* monoclinic InO3P (space group P2_1, No. 4): HSE06 computed min. direct gap 3.34 eV
* HgW2Se2S2 (space group Pm): HSE06 computed min. direct gap 0.58 eV, computed band gap in the presence of spin-orbit coupling 0.55 eV
* Cd(OH)2 (space group Cm): HSE06 computed min. direct gap 3.54 eV, computed band gap in the presence of spin-orbit coupling 3.42 eV [measured: Cd(OH)2 (P-3m1): band gap 4.45 eV (nanostructure, 40 nm, optical absorption)]
* rhombohedral As6Ge5O25 (space group R-3, No. 148): HSE06 computed min. direct gap 4.81 eV
* pyrite-type RuS2: rev-vdW-DF2 computed min. direct gap 0.77 eV [measured: smallest direct gap 1.85 eV]
* orthorhombic Cm3NbO7 (space group C222_1, No. 20): HSE06 computed min. direct gap 3.71 eV
* pyrochlore Lu2O7Sn2: HSE06 computed min. direct gap 4.40 eV
* trigonal As2InY (space group P3m1, No. 156): HSE06 computed min. direct gap 0.90 eV, computed band gap in the presence of spin-orbit coupling 0.80 eV
* SrLaAlHfO6 (space group R3): HSE06 computed min. direct gap 6.24 eV, computed band gap in the presence of spin-orbit coupling 6.08 eV
* trigonal Ag2MnO6W (space group P-31c, No. 163): HSE06+D3 computed min. direct gap 2.93 eV, computed band gap in the presence of spin-orbit coupling 2.71 eV, crystal density 7.44 g/cc, energy above the convex hull of competing phases 16 meV per atom
* monoclinic Na22S31Sb7 (space group P2, No. 3): HSE06 computed min. direct gap 1.65 eV
* Ba3Hf2TaNbO12 (space group R3m): HSE06 computed min. direct gap 3.88 eV, crystal density 7.55 g/cc, energy above the convex hull of competing phases 35 meV per atom